Crystal & Symmetry & Case & experiment & Theory & Remark & Volume per atom [Å3/atom] \\
\hline
PdBaGe₃ & I4mm & under 1 GPa & - & HSE & - & 21.4 \\
Ca2AgSn & P4/mmm & - & - & OFR2 & - & 25.7 \\
K2NaInI4 & P2/m & +1.5% uniaxial strain along [010] & - & PET-OMAD-S (machine-learned potential) & - & 39.9 \\
1T-HfSe2 & P-3m1 & - & - & r2SCAN+D3(BJ) & - & 25.2 \\
Sn₃GaSr & I4mm & - & - & rev-vdW-DF2 & doubtful: this method may have relaxed the cell to another structure than the given one & 29.9 \\
WCaS₄ & I4₁/a & - & - & DFT-LDA & - & 22.5 \\
SnCeO₄ & P4/nmm & (2,2) superlattice & - & LAK & - & 12.4 \\
Ti₂LiC & R3m & - & - & GGA-PBEsol & - & 14.9 \\
In₃Al₂GaP₅Bi & Cm & - & - & PET-OMAD-S+D3(BJ) (machine-learned potential) & - & 23.7 \\
6H-SiC & P63mc & at 2.5 GPa & SiC (6-layer polytype, P63mc) at ambient pressure: volume 10.36 Å³/atom (diffraction) & r²SCAN & - & 10.2 \\
Al₄Ta₂Hf & I4/mmm & - & - & rev-vdW-DF2 & - & 17.4 \\
GaNbO4 & F-43m & - & GaNbO4 (C2): volume 12.59 Å³/atom (diffraction) & GGA-PBEsol & - & 25.0 \\
Sn₂Mg₂P₃As & C2 & - & - & DFT-LDA & - & 25.3 \\
Rh₂Ru₄WTa & C2/m & - & - & PET-MAD-S 1.6 (machine-learned potential) & - & 14.3 \\
AuNb₄ & I4/m & - & - & MACE-MPA-0 (machine-learned potential) & - & 18.0 \\
AgAuTi₄ & P4/mmm & - & - & HSE & - & 17.0 \\